Computed values

| compound | space group | system | functional | remark | result | lab value |
|---|---|---|---|---|---|---|
| HgZnSn2O6 | R3 | biaxially strained by +1.2% in the (0001) plane | DFT-PBEsol | - | computed VBM–CBM gap 0.44 eV | - |
| In4PAs2Sb | Amm2 | - | DFT-PBE | - | volume per atom 30.4 Å3/atom | - |
| KAlHf2O6 | Amm2 | - | DFT (LDA) | - | average electron effective mass 0.57 m₀ | - |
| Cu2InGaO4 | P-3m1 | at p = 3 GPa | DFT-PBEsol | - | volume per atom 12.0 Å3/atom | - |
| RuSe2 | P63/mmc | - | PBE+D3(BJ) | - | volume per atom 19.6 Å3/atom | RuSe2 (Pa-3): volume 17.41 Å³/atom (diffraction) |
| gallium monophosphide | - | - | PBE+D3(BJ) | - | Voigt–Reuss–Hill shear modulus 52.93 GPa; Young's modulus (Voigt–Reuss–Hill average) 131.0 GPa; elastic stiffness constant C11 132.2 GPa; elastic stiffness constant C12 58.70 GPa; elastic stiffness constant C44 67.58 GPa | shear modulus 56.5 GPa, Young's modulus 142 GPa, C11 140.5 GPa (298 K), C12 62 GPa, C44 70.47 GPa (single crystal, 300 K) |
| Sn5Si9 | R3m | - | PET-OMAD-S (machine-learned potential) | - | volume per atom 24.8 Å3/atom | - |
| ordered In0.5Ga0.5Te | R-3m | - | DFT-PBEsol | - | DOS within ~0.2 eV of E_F 0.424 states/eV per atom; mean Fermi velocity ⟨v_F⟩ 9.307 10⁵ m/s; isotropically averaged Drude plasma energy 6.599 eV; Drude plasma frequency for light polarized in the basal plane 6.672 eV; ħω_p,c 6.450 eV; (ρλ)_avg over directions 12.14 10⁻¹⁶ Ω m² | - |
| YSc2InN4 | Cmme | - | PET-OMAD-S (machine-learned potential) | - | Voigt–Reuss–Hill shear modulus 119.2 GPa; Young's modulus (Voigt–Reuss–Hill average) 292.8 GPa; highest Γ-point phonon frequency of the simulation cell 616.9 cm-1; energy difference ΔE with respect to the I-4m2 ordered configuration -5.645 meV per atom | - |
| Ga2AlPAs2 | Imm2 | +2.4% uniaxial strain along [001], other dimensions held | HSE06@PBE | - | computed minimum direct band gap 1.583 eV | - |
| magnesium tin nitride | I-42d | - | DFT-PBEsol | without LO-TO splitting | ω_max(Γ) 636 cm-1 | - |
| GeInSbTe4 | - | freestanding sheet, same cell size and shape as GeBiSbTe4 | hybrid DFT (HSE06) | doubtful: the step to a band edge, which was taken from another method's bands, may not hold here | computed VBM–CBM gap 0.00 eV | - |
| Pb6TeS2Se3 | Cm | - | DFT-PBE | - | volume per atom 31.0 Å3/atom | - |
| PtPdSi2 | Pmn2_1 | biaxially strained by -1.6% in the (001) plane | DFT (LDA) | - | volume per atom 14.3 Å3/atom | - |
| Ba3Ti2SnO9 | Pmm2 | uniaxial strain ε = +4.5% along [010] | DFT-PBEsol | doubtful | m_h* (harmonic average over directions) 1.167 m₀ | - |
| BiVC2 | P6_3mc | biaxially strained by +2.4% in the (0001) plane | PBE+D3(BJ) | - | E(ε) − E(0) 14.79 meV per atom; average in-plane stress (tensile positive) 5.742 GPa | - |
| KLiNb2O6 | R32 | - | AM05 | - | m_h* (harmonic average over directions) 2.093 m₀ | - |
| indium monophosphide | I4/mcm | - | DFT-PBEsol | - | lowest optical phonon frequency at Γ (imaginary shown as negative) -144.1 cm-1 | - |
| Hf3NbSi8 | C222 | - | PET-OMat-S (machine-learned potential) | - | Voigt–Reuss–Hill shear modulus 99.80 GPa; Young's modulus (Voigt–Reuss–Hill average) 242.9 GPa; VRH Poisson's ratio 0.217; polycrystalline longitudinal sound velocity 6.081 km/s; shear sound speed (polycrystalline) 3.657 km/s; elastic Debye temperature θ_D 479.7 K | - |
| Cd3ZnS2Se2 | Pm | - | HSE06@PBE | - | computed VBM–CBM gap 1.45 eV | - |
| orthorhombic tridymite (silicon(IV) oxide) | C222_1 | - | BKS (force field) | - | volume per atom 14.8 Å3/atom | volume 15.08 Å³/atom (diffraction) |
| θ-Al2Cu | - | biaxially strained by +1% in the (001) plane | EAM (force field) | - | E(ε) − E(0) 1.941 meV per atom; average in-plane stress (tensile positive) 2.091 GPa | - |
| Ti2TaPd3Ge3 | Amm2 | +1.5% biaxial strain in the (100) plane | DFT (r2SCAN) | - | distance from palladium to the furthest atom in its first coordination sphere 3.075 Å; out-of-plane strain ε_⊥ for the (100) orientation -1.700 % | - |
| beta-moly disilicide | P6_222 | - | DFT (LDA) | - | enthalpy of formation -0.56 eV/atom | MoSi2 (I4/mmm): formation enthalpy -132 kJ/mol (298 K, Knudsen effusion) |
| GeSSe | - | freestanding sheet | DFT (LDA) | - | in-plane ⟨Y_2D⟩ 85.26 N/m | - |
| cubic perovskite potassium trifluoromagnesate | Pm-3m | biaxially strained by +0.5% in the (110) plane | DFT-PBE | - | lowest optical phonon frequency at Γ (imaginary shown as negative) 138.7 cm-1; average ε_∞ 2.047; isotropically averaged refractive index n(λ → ∞) 1.431 | unstrained KMgF3 (Pm-3m): electronic permittivity 1.85 (single crystal, infrared reflectivity at room temperature), refractive index 1.404 (at 632.8 nm) |
| W5MoN6 | Pmm2 | shear strain of +2.25% between the [010] and [001] directions | DFT-PBE | - | DOS within ~0.4 eV of E_F 0.469 states/eV per atom; E(ε) − E(0) 1.144 meV per atom; shear stress component 1.378 GPa | - |
| Co10NiCu | P3m1 | +1.6% biaxial strain in the (0001) plane | EAM (force field) | - | E(ε) − E(0) 5.573 meV per atom; average in-plane stress (tensile positive) 4.773 GPa | - |
| MgZnGa4O8 | F-43m | - | DFT-PBEsol | - | m_h* (harmonic average over directions) 2.333 m₀ | - |
| cadmium(II) telluride | - | - | PET-OMat-S+D3(BJ) (machine-learned potential) | without LO-TO splitting | ω_max(Γ) 139 cm-1 | highest zone-centre phonon 141 cm⁻¹ (Raman scattering) |
| Cd4Pb2S3Se3 | P3m1 | - | revTPSS | - | m_h* (harmonic average over directions) 0.884 m₀ | - |
| tetragonal SiS2 | I-42d | +1.6% biaxial strain in the (001) plane, other dimensions held | DFT (r2SCAN) | - | E(ε) − E(0) 1.240 meV per atom; average in-plane stress (tensile positive) 0.851 GPa | - |